Calculated properties

Al<sub>2</sub>Ti<sub>2</sub>C<sub>3</sub> (C2/m, no. 12) / MACE-MPA-0 (machine-learned potential) (remark: without LO-TO splitting) / highest zone-center phonon frequency: 730 cm-1
HfPt2Se5Te (P3m1) / DFT (r2SCAN) (remark: doubtful: the average over energy may be far from the value at the Fermi level itself, and can even change the other way) / density of states within about 0.2 eV of the Fermi level: 0.101 states/eV per atom
Mo<sub>2</sub>BaO<sub>4</sub> (I4<sub>1</sub>/amd, no. 141) / SCAN+rVV10 / largest spin moment on one atom: 2.280 μB
FeCu<sub>2</sub>SiS<sub>4</sub> (Pmn2<sub>1</sub>, no. 31), spins parallel / B1WC / largest spin moment on one atom: 3.341 μB; vs expt.: FeCu2SiS4 (Pmn21): ordered moment 2.9 μB (for Fe, 2 K, neutron powder diffraction)